Computed values

At the DFT-r2SCAN level, Cl substituting for C in Hf₂CN (P1̄, triclinic) (1 in 8) shows a density of states within about 0.4 eV of the Fermi level of 0.240 states/eV per atom.

At the DFT-HSE06 level, a neutral In antisite on the Ga site (site 2 of 2) in In₂GaN₃ (P3m1, trigonal) (36-atom cell) shows a calculated widest gap near the Fermi level of 1.026 eV and a calculated gap between filled and empty levels of 1.026 eV.

According to PET-OMat-S (machine-learned potential), a neutral Ga antisite on the In site in InGaN₂ (P3m1, trigonal) (36-atom cell, from the pure elements) has a defect formation energy of -1.24 eV.

According to optB86b-vdW, Bi substituting for S (site 2 of 4) in WMoSe2S2 (P3m1) (1 in 12) has a calculated widest gap near the Fermi level of 0.313 eV and a calculated gap between filled and empty levels of 0.000 eV. Experimentally, WMoSe2S2 (alloy, P63/mmc) has an optical gap of 1.74 eV (nanostructure, UV-Vis absorbance).

At the MACE-MPA-0 (machine-learned potential) level, a neutral Hg vacancy defect in B2 MnHg (32-atom cell, Mn-rich) shows a defect formation energy of 1.53 eV.

At the PET-OMat-S (machine-learned potential) level, Co substituting for In in ScInN₂ (P4/mmm, tetragonal) (1 in 8) shows a substitution energy of 0.88 eV.

According to DFT (LDA), N substituting for O (next to 1 Ti) in Pb2ZrTiO6 (P4mm) (16.7% N) has a calculated widest gap near the Fermi level of 1.387 eV and a calculated gap between filled and empty levels of 0.000 eV.

According to DFT-PBE, the (110) facet of Ti₂HfCN₂ (I4/mmm, tetragonal) (4.4 Å film) has a mean distance to the nearest neighbour of 2.101 Å, a distance between the film's outermost nuclei of 2.305 Å and a shortest distance between two atoms of 2.047 Å.